First-principles data

The (100) facet of CeRh2Ge2 (cerium rhodium germanide) (I4/mmm) (8.2 Å film) was studied in PBEsol (remark: doubtful), where its spin polarization P close to the Fermi level equals 59.35 %. Within HSE06, a slab cut parallel to the (001) plane of Sr-Ag-In compound Sr3AgIn (about 11 Å thick ({110} on the underlying tetragonal axes), with Tl for the outermost In) is found to have a vacuum work function of 2.93 eV. RuCaBN (P4/nmm) was studied in LDA, where its density of states N(E) averaged over approximately E_F ± 0.4 eV equals 0.534 states/eV per atom. Within LDA, Hf5N4 (hafnium nitride) (I4/m) (remark: doubtful: it includes the strain energy of another functional's geometry) is found to have an enthalpy of formation of -1.98 eV/atom. Within TM, the Hf-Au compound Hf2Au3 (P4/nmm) (remark: doubtful: it includes the strain energy of another functional's geometry) is found to have an enthalpy of formation of -0.54 eV/atom. Within HSE06, Fe2BaP2O8 (R-3) (remark: doubtful) is found to have a calculated largest energy gap near the Fermi level of 2.934 eV and a calculated energy of the lowest unoccupied state relative to the highest occupied state of 2.934 eV. Measurements on Fe2BaP2O8 (R-3) find an optical gap of 1.5 eV (optical spectroscopy). Zn substituting for Al (site 2 of 4) in Al2TeSe (P3m1) (1 in 16) was studied in rev-vdW-DF2 (remark: doubtful: the moment doesn't fit the electron count, so bands are partly filled on this k-mesh), where its net magnetic moment of the simulation cell (spin only) equals 0.552 μB and its largest local spin magnetic moment μ_spin equals 0.027 μB. Pd_{Se}[0] in Pd3Se2 (palladium selenide) (R32) (45-atom cell, Pd-rich) was studied in HSE06 (remark: doubtful: it includes the strain energy of another functional's geometry), where its ΔE_f equals 1.71 eV. The (010) surface of FePd5 (Cmmm) (5.7 Å film) was studied in HSE06 (remark: doubtful: it includes the strain energy of another functional's geometry), where its specific surface energy equals 1.41 J m⁻². Within LDA, In3Zn2Ga10P15 (indium zinc gallium phosphide) (P1) (close pair) (remark: doubtful: it includes the strain energy of another functional's geometry) is found to have a pair interaction energy E_int (negative values indicate attraction) of 0.074 eV. Within HLE16, V_{Ga}[0] (site 4 of 4) in Ga7As6Sb (I-4m2) (28-atom cell) is found to have a calculated largest energy gap near the Fermi level of 0.571 eV and a calculated energy of the lowest unoccupied state relative to the highest occupied state of 0.000 eV. A nanosheet of Li2PdI6 (lithium palladium iodide) was studied in PBEsol, where its E_vac − E_CBM equals 5.28 eV. the La-Rh-Ni-Ga compound LaRhNiGa2 (P4/nmm) was studied in r2SCAN, where its lattice parameter along the a axis equals 4.298 Å and its length of lattice vector c equals 9.719 Å. Ag_{Cu} in SrCu4As2 (strontium copper arsenide) (P4_2/mnm) (1 in 16) was studied in HSE06, where its density of states N(E) averaged over approximately E_F ± 0.4 eV equals 0.140 states/eV per atom. Within SCAN+rVV10, the (110) facet of Ag-Cu-Al compound Ag2Cu3Al (P2/m) (9.4 Å film) (remark: doubtful: it includes the strain energy of another functional's geometry) is found to have a specific surface energy of 1.48 J m⁻². Within optB88-vdW, a neutral I vacancy in TlMnSbI6 (P312) (27-atom cell, from the pure elements) (remark: doubtful: it includes the strain energy of another functional's geometry) is found to have a ΔE_f of 2.33 eV.